Computed values

r2SCAN+U run on Cr₂CaF₁₀ [C2] finished: atomic volume = 15 Å³ per atom
HSE run on Cu2In2SiS6 [Cc] finished: atomic volume = 21 Å³ per atom
r2SCAN+rVV10 run on hexagonal Ge₂Sb₂Te₅ finished: atomic volume = 30 Å³ per atom
r²SCAN run on AgF2 [Cmce] finished: atomic volume = 14 Å³ per atom [experiment: AgF2 (Pbca): volume 13.80 Å³/atom (diffraction)]
r2SCAN+rVV10 run on 2H-NbLiSe₂ finished: atomic volume = 18 Å³ per atom
r²SCAN run on PtPdS₂ [P4̄m2] finished: atomic volume = 19 Å³ per atom
r2SCAN+U+rVV10 run on Mn2Si2O7 [Cm] finished: atomic volume = 11 Å³ per atom
r²SCAN run on InPt₃Co₁₂ [Im3̄m] finished: atomic volume = 12 Å³ per atom
DFT-LDA run on V5S4 [I4/m] finished: atomic volume = 13 Å³ per atom [experiment: volume 14.47 Å³/atom (diffraction)]
r2SCAN+rVV10 run on ThC₈ [Pmmm] finished: atomic volume = 10 Å³ per atom
HSE run on TaAgO₃ [R3̄c] finished: atomic volume = 12 Å³ per atom [experiment: TaAgO3 (R3c): volume 12.10 Å³/atom (diffraction)]
r2SCAN+U run on FeCdF₄ [C2/c] finished: atomic volume = 13 Å³ per atom
r2SCAN+rVV10 run on SrC₂O₂N₂ [C2] finished: atomic volume = 12 Å³ per atom
r2SCAN+rVV10 run on Hf₂Br₆Cl [C2/m] finished: atomic volume = 30 Å³ per atom
r²SCAN run on LaPt [P63/mmc] finished: atomic volume = 27 Å³ per atom
r²SCAN run on KIOF₄ [Pm] finished: atomic volume = 19 Å³ per atom
GGA-PBE run on InNi₂Tm₄Ge₄ [C2/m] finished: atomic volume = 19 Å³ per atom [experiment: volume 19.06 Å³/atom (293 K, diffraction)]
r²SCAN run on GaLaOSe₂ [Pca2₁] finished: atomic volume = 22 Å³ per atom
r²SCAN run on CdNaF₃ [Im3̄] finished: atomic volume = 15 Å³ per atom
HSEsol run on CsKS [P4/nmm] finished: atomic volume = 35 Å³ per atom
GGA-PBE run on In₅IrLu [P4/mmm] finished: atomic volume = 23 Å³ per atom
r²SCAN run on AuPdRbCl₄ [P2₁/c] finished: atomic volume = 29 Å³ per atom
r2SCAN+D4 run on As₃F₁₃ [P1] finished: atomic volume = 15 Å³ per atom
HSE run on paraelectric NbLiO₃ [R3̄c] finished: atomic volume = 10 Å³ per atom [experiment: volume 10.29 Å³/atom (diffraction)]
GGA-PBE run on AlCoMnV [P4₂/mmc] finished: atomic volume = 12 Å³ per atom
r2SCAN+rVV10 run on PtI₃Cl [P1̄] finished: atomic volume = 33 Å³ per atom
r2SCAN+rVV10 run on BiCmBr6 [R3] finished: atomic volume = 36 Å³ per atom
r²SCAN run on IrY₂Ge₄ [Amm2] finished: atomic volume = 20 Å³ per atom
r2SCAN+rVV10 run on TaNb2WS8 [Cm] finished: atomic volume = 19 Å³ per atom
r²SCAN run on GaAuP₂S₆ [R3] finished: atomic volume = 22 Å³ per atom
GGA-PBE run on TiBr₃ [P1̄] finished: atomic volume = 33 Å³ per atom [experiment: volume 27.89 Å³/atom (diffraction)]
r²SCAN run on FeGe2S5 [C2221] finished: atomic volume = 22 Å³ per atom